According to HSE06, trigonal CaScLi2Ga2 [P-3m1, no. 164] has a V/N of 20.9 Å³ per atom.
According to PET-OMAD-S+D3(BJ) (machine-learned potential), tetragonal silicon disulfide [I-42d, no. 122] (+0.8% equibiaxial strain in (110)) has a V/N of 20.4 Å³ per atom. In the lab, unstrained SiS2 (I-42d) shows a volume of 21.34 Å³/atom (diffraction).
According to PET-OMAD-S (machine-learned potential), orthorhombic HfSiC2 [Pmn2_1, no. 31] has a V/N of 11.2 Å³ per atom.
According to r2SCAN+D4, rhombohedral H3SBr [R3m, no. 160] (under uniaxial strain of -3% in the [1-100] direction) (remark: doubtful: it relaxed to a cell whose proportions differ from the given one's by over 8%) has a V/N of 15.1 Å³ per atom.
At the r2SCAN level, orthorhombic sodium thiophosphate [Pmn2_1, no. 31] shows a V/N of 25.8 Å³ per atom. Experiment gives Na3PS4 (P-421c) a volume of 21.44 Å³/atom (300 K, diffraction).
According to PBEsol, LiY2AuO2Te2 [P-4m2] has a V/N of 19.2 Å³ per atom.
At the r2SCAN level, B7N5P2 [I-4m2] shows a V/N of 7.4 Å³ per atom.
According to SCAN, half-Heusler TaPtGa has a V/N of 17.7 Å³ per atom.
According to r2SCAN, cubic Mg2Ta2O7 [Fd-3m, no. 227] has a V/N of 12.0 Å³ per atom.
According to r2SCAN, delta-AuSn [P63/mmc] (+1% uniaxial strain along [0001]) has a V/N of 23.1 Å³ per atom. As measured, unstrained AuSn (P63/mmc) has a volume of 22.35 Å³/atom (diffraction).
According to PBEsol, monoclinic Mg4ZnHgO6 [C2/m, no. 12] has a V/N of 10.3 Å³ per atom.
According to r2SCAN, HfTa4NbC6 [P3m1] has a V/N of 11.3 Å³ per atom.
According to r2SCAN, trigonal PbSWO6 [P3, no. 143] has a V/N of 14.7 Å³ per atom.
According to LDA, BaCaOTe [P63mc] has a V/N of 28.8 Å³ per atom.
At the r2SCAN level, BaSr2SnN [P4/mmm] shows a V/N of 30.2 Å³ per atom.
According to vdW-DF2, HgPb2I2Cl2 [Cm] has a V/N of 41.9 Å³ per atom.
At the B3PW91 level, rhombohedral CaCdPH [R-3m, no. 166] shows a V/N of 19.1 Å³ per atom.
At the GFN1-xTB (tight binding) level, tetragonal GeSi5 [I-4m2, no. 119] (under 1 GPa pressure) shows a V/N of 22.1 Å³ per atom.
At the PBEsol level, InAl5N4As2 [R3] (+1.6% biaxial strain in the (0001) plane) shows a V/N of 16.1 Å³ per atom.
According to PBEsol, monoclinic CsRbK2Cd4As4 [C2/m, no. 12] has a V/N of 31.0 Å³ per atom.
According to LDA, hexagonal titanium arsenide [P6_3/mmc, no. 194] (under uniaxial strain of +1.5% in the [11-20] direction) has a V/N of 16.5 Å³ per atom.
According to PBEsol, Ru2Ga3 [I4/mmm] (-0.75% uniaxial strain along [100]) has a V/N of 13.6 Å³ per atom.
According to PET-OMat-S (machine-learned potential), cubic lutetium fluoride [Pm-3m, no. 221] (Pm-3m starting model) has a V/N of 19.2 Å³ per atom.
According to MACE-MPA-0 (machine-learned potential), VRuIrGa [F-43m] has a V/N of 13.7 Å³ per atom.